{"compound": "10H-zinc sulfide", "space_group": "No. 186", "system": "[0001] axis strained uniaxially by +1.2%", "method": "SevenNet-0 (machine-learned potential)", "mean atomic volume [Å³/atom]": 20.4, "expt.": "unstrained ZnS (10-layer polytype, P63mc): volume = 19.76 Å³/atom (diffraction)"}
{"compound": "Zn2MnFe3O8", "space_group": "No. 12", "method": "PBE+U", "maximum atom-resolved spin moment [μ_B]": 4.290}
{"compound": "pyrochlore Lu2Zr2O7", "space_group": "No. 227", "method": "MACE-MPA-0 (machine-learned potential)", "G_Hill [GPa]": 87.07, "isotropic Young's modulus in the Voigt–Reuss–Hill (VRH) scheme [GPa]": 222.4, "elastic modulus C11 [GPa]": 315.0, "elastic modulus C12 [GPa]": 91.62, "elastic modulus C44 [GPa]": 73.66, "Voigt-Reuss-Hill Poisson ratio ν_VRH": 0.277}
{"compound": "lithium iron(III) oxide (LiFeO2)", "space_group": "No. 160", "method": "MACE-MPA-0 (machine-learned potential)", "remark": "not the ground state", "elastic modulus C11 [GPa]": 233.1, "elastic modulus C12 [GPa]": 109.6, "elastic modulus C13 [GPa]": 8.45, "elastic modulus C33 [GPa]": 250.3, "elastic modulus C44 [GPa]": -50.86}
{"compound": "D022 NbAl3", "space_group": "I4/mmm", "system": "+3.6% uniaxial strain along [001]", "method": "revPBE", "density of electronic states g(E) within roughly 0.2 eV on either side of the Fermi level [states/eV per atom]": 0.144}
{"compound": "alpha-bismuth", "method": "rSCAN", "density of electronic states g(E) within roughly 0.2 eV on either side of the Fermi level [states/eV per atom]": 0.078}
{"compound": "In2GaAlN4", "space_group": "P3m1", "method": "DFT-LDA", "calculated min. direct gap [eV]": 0.416}
{"compound": "CrCuSeTe", "space_group": "No. 156", "system": "[0001] axis strained uniaxially by +0.8%", "method": "MACE-MPA-0 (machine-learned potential)", "mean atomic volume [Å³/atom]": 19.9}
{"compound": "YSeH", "space_group": "No. 187", "method": "r2SCAN+rVV10", "mean atomic volume [Å³/atom]": 16.5}
{"compound": "Zr4CdAlC2", "space_group": "No. 187", "method": "GGA-PBE", "lattice constant a [Å]": 3.328, "unit-cell parameter c [Å]": 14.99, "mass density [g/cm³]": 6.100, "avg. NN distance r_NN [Å]": 2.507}
{"compound": "Sn4GeSi3", "space_group": "No. 25", "system": "ε_biax = -2.4% in the (010) plane", "method": "GGA-PBE", "calculated band gap E_g [eV]": 0.00}
{"compound": "HfSnSe4", "system": "sheet", "method": "GGA-PBEsol", "density of electronic states g(E) within roughly 0.2 eV on either side of the Fermi level [states/eV per atom]": 0.197}
{"compound": "AuCuPb4Sn4", "space_group": "No. 5", "method": "PET-OMat-S (machine-learned potential)", "enthalpy of formation [eV per atom]": -0.01}
{"compound": "cubic lithium bismuthide", "method": "PET-OMat-S (machine-learned potential)", "remark": "without LO-TO splitting", "highest-frequency Γ mode without LO–TO splitting [cm⁻¹]": 309}
{"compound": "rock-salt lead telluride", "method": "GW (G0W0@PBE)", "calculated min. direct gap [eV]": 1.095, "expt.": "smallest direct gap = 0.32 eV (rocksalt, 300 K, direct)"}
{"compound": "LuNaSSe", "space_group": "I41md", "system": "+1.5% uniaxial strain along [110], other dimensions held", "method": "PBE+rVV10L", "conduction-band effective mass [m_e]": 0.38}
{"compound": "WReO6", "space_group": "No. 139", "method": "GGA-PBEsol", "mass density [g/cm³]": 7.125, "avg. NN distance r_NN [Å]": 1.884}
{"compound": "CoAgSn8", "space_group": "C222", "method": "r²SCAN", "enthalpy of formation [eV per atom]": 0.10}
{"compound": "Fe", "space_group": "Fm-3m", "method": "GGA-PBEsol", "remark": "doubtful", "compression modulus [GPa]": 320, "expt.": "Fe (Im-3m): bulk modulus = 165 GPa"}
{"compound": "c-hafnium oxide", "method": "GGA-PBE", "mean atomic volume [Å³/atom]": 10.7, "expt.": "volume = 11.15 Å³/atom (diffraction)"}
{"compound": "LiScTa", "space_group": "No. 194", "method": "GGA-PBE", "density of electronic states g(E) within roughly 0.2 eV on either side of the Fermi level [states/eV per atom]": 1.356}
{"compound": "ScCrH2", "space_group": "No. 47", "system": "[001] axis strained uniaxially by +1%", "method": "GGA-PBEsol", "density of electronic states g(E) within roughly 0.2 eV on either side of the Fermi level [states/eV per atom]": 0.441, "mean Fermi velocity ⟨v_F⟩ [10⁵ m/s]": 3.140, "spin polarization P close to the Fermi level [%]": -11.20, "maximum atom-resolved spin moment [μ_B]": 1.719, "total energy per atom referenced to zero strain [meV/atom]": 0.429, "uniaxial stress (tension positive) [GPa]": 1.030}
{"compound": "antimony tribromide (SbBr3)", "space_group": "No. 12", "system": "[100] axis strained uniaxially by -2.4%", "method": "r2SCAN+D4", "mean atomic volume [Å³/atom]": 33.8, "expt.": "unstrained SbBr3 (P212121): volume = 34.39 Å³/atom (diffraction)"}
{"compound": "hcp Co", "space_group": "P63/mmc", "method": "r²SCAN", "polycrystalline transverse sound velocity [km/s]": 2.937, "elastic-constant Debye temperature T_D [K]": 446.5, "expt.": "transverse speed of sound = 3000 m/s, Debye temperature = 445 K (compiled low-temperature limit)"}